Simulation summary

rev-vdW-DF2 gives monoclinic Pt1 S1 Se5 Sn2 (Cm) a calculated bandgap of 0.45 eV.
In experiments on bulk Sc (P63/mmc), the band gap is 0 eV (a metal, no gap). LDA gives a (0001)-oriented surface of hcp scandium (P6_3/mmc) (20.6 Å film) a calculated bandgap of 0.00 eV.
In experiments on WS2 (R3m), the optical gap is 1.95 eV (film, 1 layer, 295 K, micro-photoluminescence peak). PBE+D3(BJ) gives a nanosheet of 3R-tungsten disulfide (R3m) (2 layers) a calculated bandgap of 1.38 eV.
PBE0@PBE predicts that a (001)-oriented surface of orthorhombic tantalum(V) nitride (5.2 Å film) has a calculated bandgap of 2.52 eV.
In the lab, bulk SiO2 (quartz, P3121) shows a band gap of 9.3 eV (single crystal, 298 K, indirect). PBE0@PBE gives a (110)-oriented surface of β-cristobalite silica (I-42d) (8.9 Å film) a calculated bandgap of 6.27 eV.
WC predicts that tetragonal As2 Ni4 Zr1 (P4_2/mnm) has a calculated bandgap of 0.00 eV.
Experiment gives SnSSe (alloy, P-3m1) a band gap of 1.59 eV (nanostructure, diffuse reflectance). HSE06@PBE gives a nanosheet of 1T-SnSSe (3 layers) a calculated bandgap of 1.28 eV.
HSE06 gives a nanosheet of orthorhombic Ge1 S1 Sn1 Te1 (Amm2) (1 layer) a calculated bandgap of 0.88 eV.